[GGA-PBEsol] ordered Ba0.5Sr0.5SnO2 [P21]: ρ = 5.948 g/cm^3, nearest-neighbor distance averaged over all atoms = 2.211 Å, unit cell dimension a = 5.163 Å, unit cell dimension b = 10.69 Å, unit-cell parameter c = 5.329 Å, β angle of the conventional unit cell = 92.71 degrees
[GGA-PBEsol] TaW2Si6 [C2/m], hafnium incorporated on the tantalum sublattice (Hf(Ta)), 1 in 5: substitutional energy = 0.31 eV
[r²SCAN] ordered NbAs0.25P0.75 [Pmm2]: unit cell dimension a = 3.357 Å, unit cell dimension b = 3.374 Å, unit-cell parameter c = 11.54 Å
[r²SCAN] ordered MoS0.5SeTe0.5 [P21/m]: m_e* = 0.67 m₀
[GGA-PBEsol] FeSc2S4 [Fd-3m] (remark: doubtful: it includes the strain energy of another functional's geometry): E_f = -1.41 eV per atom
[GGA-PBE] ordered Zr0.5Ti0.5Si2(0 1 0) surface [Amm2], 7.2 Å film: surface energy γ = 1.90 J m⁻²
[GGA-PBEsol] NbIrSi(0 0 1) surface [Pnma], 10.9 Å film: vacuum work function = 4.38 eV
[HSE06@PBE] LaBiO2I2 [P4mm], isolated sheet, 2 layers: calculated band gap E_g = 2.00 eV
[GGA-PBEsol] YLuSi2O7 [C2] (remark: doubtful): E_f = -3.29 eV per atom
[GGA-PBE] palladium diantimonide [Pa-3]: DOS within ~0.4 eV of E_F = 0.341 states/eV per atom
[PET-OMAD-S (machine-learned potential)] MgAgN(0 1 0) surface [Pnma], 7.1 Å film: surface energy γ = 1.17 J m⁻²
[HSE] HfZrTiGeO8 [I-4]: calculated band gap E_g = 4.83 eV
[r2SCAN+rVV10] SnSSe [P21/m]: calculated max. energy gap near E_F = 1.074 eV, calculated HOMO-LUMO energy gap ΔE_HL = 1.074 eV; vs experiment: SnSSe (alloy, P-3m1): band gap = 1.59 eV (nanostructure, diffuse reflectance)
[PBE0@PBE] Si3CO8 [C2], neutral H interstitial, 24-atom cell: calculated HOMO-LUMO energy gap ΔE_HL = 4.248 eV, net μ_spin per cell = 1 μB, largest single-site spin moment (m_max) = 0.268 μB
[RPBE+D3] BeZnO2 [I-42d], (110) surface, 9.1 Å film (remark: doubtful: it includes the strain energy of another functional's geometry): surface energy γ = 1.40 J m⁻²
[HSE] InGaSe3 [R3m], isolated sheet, 1 layer: calculated band gap E_g = 1.19 eV
[LDA] Hf2TiSnO8 [P2]: E_f = -3.31 eV per atom
[PBE+D3(BJ)] SnReS4 [P-6m2], I substituting for S (next to 3 Re), 1 in 16: unit cell dimension a = 3.447 Å, unit-cell parameter c = 11.80 Å, avg. dopant–NN distance (3 neighbors) = 2.786 Å, relative variation of the volume per atom = 3.138 %
[PBE+D3(BJ)] MoPBr [R3m], isolated sheet, 1 layer (remark: doubtful): ionization potential = 3.43 eV
[LDA] ordered PbS0.6Te0.4(11-20) surface [R-3m], 4.3 Å film: EA = 3.65 eV
[GGA-PBEsol] InGaAlPAs2 [Pm]: reciprocal of the direction-averaged inverse hole effective mass = 0.125 m₀, formation energy referenced to the Pm phases of Ga2AlPAs2 and In2AlPAs2 = 3.840 meV atom⁻¹
[LDA] ordered Hf0.5Zr0.5O2(0 1 0) surface [Pc], 10.5 Å film (remark: doubtful: it includes the strain energy of another functional's geometry): surface energy γ = 1.81 J m⁻²
[GGA-PBE] NbMoGe2Si2 [P1]: V/N = 15.1 Å^3/atom
[PBE+D3(BJ)] VTaSe4 [P-6m2], neutral selenium-site vacancy (v(Se)) (next to 3 Ta), 24-atom cell: mean outward NN displacement Δr around the defect = 0.195 Å, maximum change in position of a host atom = 0.366 Å